Simulation summary

Within PBEsol, CuGaI4 (space group #82) is found to have a unit-cell edge length a of 6.125 Å and a c of 11.32 Å. In experiments on it, a = 6.123, c = 11.497 Å (diffraction). Within PBEsol, rock-salt NaBr (space group #225) is found to have a unit-cell edge length a of 5.915 Å, a density ρ of 3.302 g cm⁻³, an average nearest-neighbor distance of 2.958 Å and an average distance between Br and its 6 nearest neighbours of 2.958 Å. Experiment gives it a = 5.97 Å and a density of 3.203 g/cm³ (rock salt, 298 K, X-ray density).